First-principles data

At the PET-OMat-S (machine-learned potential) level, Ga2InAsSb2 (Imm2) shows a volume of 30 Å³/atom.
At the r²SCAN+D3(BJ)-ATM level, TaNbSe<sub>5</sub> (P1, #1) shows a volume of 26 Å³/atom.
According to DFT (r2SCAN), SiO<sub>2</sub> (P6<sub>2</sub>22, #180) (+1% biaxial strain in the (10-10) plane) has a volume of 14 Å³/atom. Measurements on unstrained SiO2 (P6222) find a volume of 13.23 Å³/atom (diffraction).
At the DFT-PBE level, kagome LuMn<sub>6</sub>Sn<sub>6</sub> shows a volume of 18 Å³/atom.
At the DFT (LDA) level, Cu3S2Se (P-6m2) shows a volume of 17 Å³/atom.
According to PET-OMat-S (machine-learned potential), FeCoNi<sub>2</sub>Si<sub>8</sub> (P4mm, #99) has a volume of 13 Å³/atom.
At the DFT-PBE level, Ge<sub>5</sub>C<sub>3</sub> (P-43m, #215) (-1% uniaxial strain along [001]) shows a volume of 15 Å³/atom.
At the DFT-PBEsol level, Cd<sub>3</sub>Hg<sub>2</sub>ZnTe<sub>6</sub> (P3m1, #156) shows a volume of 33 Å³/atom.
According to vdW-DF-cx, Mg<sub>2</sub>Cd<sub>3</sub>SeTe<sub>4</sub> (R3m, #160) has a volume of 33 Å³/atom.
According to DFT-PBEsol, ZrAs (P6<sub>3</sub>/mmc, #194) (started as wurtzite) has a volume of 24 Å³/atom.
According to DFT-PBE, Sn<sub>4</sub>GeSi<sub>3</sub> (Pm, #6) (-3% uniaxial strain along [010]) has a volume of 28 Å³/atom.
According to DFT (r2SCAN), wurtzite SiGe (P6<sub>3</sub>mc, #186) has a volume of 21 Å³/atom.
At the DFT (r2SCAN) level, LiMg<sub>2</sub>Zn (Fm-3m, #225) shows a volume of 18 Å³/atom.
According to PET-OMat-S (machine-learned potential), Hf3P2Se2S (Amm2) (at 3 GPa) has a volume of 20 Å³/atom.
According to DFT-PBE, HgCdSeTe (R3m, #160) has a volume of 27 Å³/atom.
At the DFT-PBEsol level, Ge<sub>2</sub>Sb<sub>2</sub>S<sub>5</sub> (Cm, #8) shows a volume of 23 Å³/atom.